First-principles data

| crystal | symmetry | case | method | remark | result | experiment |
|---|---|---|---|---|---|---|
| L12 CuPt3 | - | - | DFT-PBEsol | - | cell volume per atom 14.2 Å³ per atom | - |
| CaCo2GeP | I4mm | on the lattice of SrCo2GeP | DFT-r2SCAN | - | electronic density of states near the Fermi level (within about 0.2 eV) 0.435 states/eV per atom; Drude plasma energy ħω_p averaged over directions 3.490 eV; basal-plane Drude plasma energy ħω_p 3.624 eV; c-axis Drude plasma frequency 3.206 eV; mean ρ_0 × λ over crystal directions 18.33 10⁻¹⁶ Ω m²; in-plane ρ_0 × λ (⊥ c) 17.30 10⁻¹⁶ Ω m² | - |
| beta-lithium nitride | P6_3/mmc | - | DFT-PBEsol | - | lowest zone-center optical phonon frequency (negative if imaginary) 234.1 cm-1 | - |
| tetragonal Al2Mn | P4/mmm | lattice parameters set to MnGa2 values | DFT (LDA) | - | lowest zone-center optical phonon frequency (negative if imaginary) 216.8 cm-1 | - |
| triclinic ScAsS3Se | P1 | - | DFT (LDA) | - | cell volume per atom 22.5 Å³ per atom | - |
| Ca3AlO | Pm-3m | +1% uniaxial strain along [110] | SOGGA | - | electronic density of states near the Fermi level (within about 0.2 eV) 0.696 states/eV per atom | - |
| monoclinic strontium pyrotantalate | C2/m | - | DFT-PBEsol | - | transverse wave speed c_T in a polycrystalline solid 2.149 km s⁻¹; Debye temperature Θ_D from the average sound velocity 277.2 K | - |
| rhombohedral LuCdAsS | R3m | lattice parameters set to CdInAsS values | sX-LDA | - | calculated band gap 1.33 eV | - |
| trigonal lithium hexafluorostannate | P-31m | - | RPA@r2SCAN | - | ΔE_f -2.93 eV per atom | - |
| hexagonal chromium diboride | P6_3/mmc | - | DFT-r2SCAN | - | ΔE_f -0.34 eV per atom | CrB2 (P6/mmm): formation enthalpy -30 kcal/mol (298 K) |
| rhombohedral BiLi2Na | R3m | - | SG4 | - | cell volume per atom 25.3 Å³ per atom | - |
| cubic magnesium oxide | Fm-3m | uniaxial [001] strain of -1% | DFT (LDA) | - | cell volume per atom 9.0 Å³ per atom | unstrained MgO (Fm-3m): volume 9.34 Å³/atom (diffraction) |
| orthorhombic calcium fluoride | Pnma | - | DFT-r2SCAN | - | lowest zone-center optical phonon frequency (negative if imaginary) 89.52 cm-1 | - |
| rhombohedral TaZrC | R3m | - | SevenNet-l3i5 (machine-learned potential) | - | polycrystalline shear modulus in the Voigt-Reuss-Hill approximation 59.16 GPa; Young's modulus E in the Hill approximation 159.2 GPa; C11 284.7 GPa; C12 127.1 GPa; C13 117.0 GPa; C33 257.9 GPa | - |
| Sr2AlBiO6 | I4/m | - | DFT-r2SCAN | without LO-TO splitting | highest-frequency Γ mode without LO–TO splitting 730 cm-1 | - |
| zincblende aluminum arsenide | - | biaxial ε_∥ = -1%, (111) plane | DFT-PBEsol | - | lowest zone-center optical phonon frequency (negative if imaginary) 357.6 cm-1; average ε_∞ 9.472; polarization-averaged long-wavelength refractive index 3.078; birefringence (n_e − n_o) 0.021 | unstrained AlAs (F-43m): electronic permittivity 8.16; unstrained AlAs (zincblende, F-43m): refractive index 3.3 (wavelength between 540 and 590 nm) |
| hexagonal Au3Ru | P-6m2 | - | AM05 | - | magnetization M 0.21 μ_B/atom | - |
| hexagonal AuScO2 | P6_3/mmc | - | DFT-HSE06 | - | calculated band gap 3.01 eV | - |
| TaW2ReP4 | C2 | - | SevenNet-0 (machine-learned potential) | - | cell volume per atom 14.8 Å³ per atom | - |
| MgSe | P4/nmm | - | r2SCAN+D3(BJ) | - | cell volume per atom 23.4 Å³ per atom | - |
| tetragonal TlNa2PSe4 | I-42m | at p = 4 GPa | DFT-r2SCAN | - | volume change -12.71 % | - |
| tetragonal Cu2HfTi3 | P4/mmm | - | DFT-PBEsol | - | magnetization M 0.17 μ_B/atom | - |
| tetragonal zirconium germanate | I4_1/a | - | DFT-HSE06 | - | lattice parameter along the a axis 4.862 Å; length of lattice vector c 10.55 Å; density 6.067 g cm⁻³; average nearest-neighbor distance ⟨d_NN⟩ 1.830 Å; shortest center-to-vertex distance in the O coordination polyhedron 1.768 Å; longest O bond length in the first coordination shell 1.768 Å | a = 4.87, c = 10.57 Å (scheelite type) |
| PbSi3 | P-4m2 | - | DFT-PBEsol | metallic, and in good metals electrons carry most of the heat; the lattice part leaves out scattering by electrons, so may be too high | lowest zone-center optical phonon frequency (negative if imaginary) 72.00 cm-1; directionally averaged lattice thermal conductivity κ_L at 300 K 30.34 W m-1 K-1; κ_L perpendicular to c at 300 K 34.08 W m-1 K-1; mean phonon thermal conductivity κ_ph at 300 K, excluding phonon-isotope scattering 31.12 W m-1 K-1 | - |